DFT results

| Compound | Symmetry | System | lab value | Method | Remark | Result |
|---|---|---|---|---|---|---|
| Pb5MgSe3Te3 | P3m1 | -4.5% biaxial strain in the (11-20) plane | - | r2SCAN0 | - | calculated E_g (direct) 1.452 eV |
| C15 CaPt2 | Fd-3m | - | - | r2SCAN+rVV10 | - | atomic volume 18.6 Å³/atom |
| MgMnTeO6 | P312 | - | - | mTASK | not the ground state | net magnetization 0.33 μB per atom |
| ScPdSn | P6̄2m | - | - | PBEsol | - | atomic volume 18.9 Å³/atom |
| pyrite-type germanium oxide | - | - | GeO2 (rutile, P42/mnm): band gap 4.6 eV (single crystal, spectroscopic ellipsometry) | revM06 | - | calculated E_g (direct) 5.428 eV |
| Sr2YO3 | P-3m1 | P-3m1 order with 17% unlike pairs | - | SevenNet-l3i5 (machine-learned potential) | - | bulk modulus B 90 GPa |
| YCu₂Al₃ | P6/mmm | - | - | rMS-RPBEl | - | DOS near E_F (about ±0.2 eV) 0.253 states/eV per atom |
| Mn₃B₄ | Immm | -2.4% biaxial strain in the (100) plane, other dimensions held | - | r2SCAN-L | - | net magnetization 0.74 μB per atom |
| chalcopyrite zinc germanium diarsenide | I4̄2d | at 1 GPa | ZnGeAs2 (I-42d) at ambient pressure: volume 22.40 Å³/atom (diffraction) | MACE-MPA-0+D3(BJ) (machine-learned potential) | - | atomic volume 22.3 Å³/atom |
| LaGaN₂ | P3₁21 | -1.2% uniaxial strain along [0001] | - | MACE-MPA-0 (machine-learned potential) | - | E_strain 0.910 meV/atom; stress along the uniaxial loading direction (positive for tension) -1.569 GPa |
| Hg₃ZnSe₃Te | Pm | on the lattice of Cd3ZnSe3Te | - | HSE06 | - | calculated E_g (direct) 0.374 eV |
| Fr3Rb2AgSbP | R3m | on the lattice of Fr3K2AgSbP | - | HSE06 | - | calculated band gap 1.29 eV |